{"formula": "alpha-NiMoO4", "case": "Au_Mo (site 2 of 2), 1 in every 4 substituted", "xc": "r2SCAN+rVV10", "remark": "doubtful", "computed largest Eg near the Fermi energy [eV]": 0.426, "experiment": "undoped NiMoO4 (monoclinic alpha-NiMoO4, C2/m): band gap = 2.35 eV (powder, UV-Vis absorption)"}
{"formula": "LuBiO4", "sg": "C2/c", "case": "N_O (3-fold site), 1 in every 16 substituted", "xc": "BEEF-vdW", "remark": "doubtful: the result may have an error that comes from the set-up or the analysis", "computed largest Eg near the Fermi energy [eV]": 0.461}
{"formula": "GaAl5PAs5", "sg": "Pmm2", "case": "neutral Vac_As (site 4 of 5), 24-atom supercell", "xc": "r²SCAN", "computed largest Eg near the Fermi energy [eV]": 0.765, "computed energy separation between the highest filled and lowest empty states [eV]": 0.000}
{"formula": "delafossite YCuO2", "sg": "R-3m", "case": "Rh_Cu, x_Rh = 25%", "xc": "r²SCAN", "remark": "doubtful", "computed largest Eg near the Fermi energy [eV]": 1.391, "experiment": "undoped YCuO2 (phase not stated): optical gap = 3.5 eV"}
{"formula": "Mg3BN3", "sg": "P6_3/m", "case": "neutral B_N, 28-atom supercell", "xc": "mBJ", "computed largest Eg near the Fermi energy [eV]": 1.573, "computed energy separation between the highest filled and lowest empty states [eV]": 1.573}
{"formula": "InGaAlAs3", "sg": "C2", "case": "Sb substituting for As (next to 1 Al, 1 Ga and 2 In), 1 in 18", "xc": "HSE06", "computed largest Eg near the Fermi energy [eV]": 1.235, "computed energy separation between the highest filled and lowest empty states [eV]": 1.235}
{"formula": "MgZn7S7Te", "sg": "P1", "case": "neutral Vac_S (site 3 of 7), 32-atom supercell", "xc": "GW (G0W0 from HSE06)", "computed largest Eg near the Fermi energy [eV]": 2.339, "computed energy separation between the highest filled and lowest empty states [eV]": 2.339}
{"formula": "α-Mg2C3", "xc": "HSE06", "computed largest Eg near the Fermi energy [eV]": 2.450, "computed energy separation between the highest filled and lowest empty states [eV]": 2.450}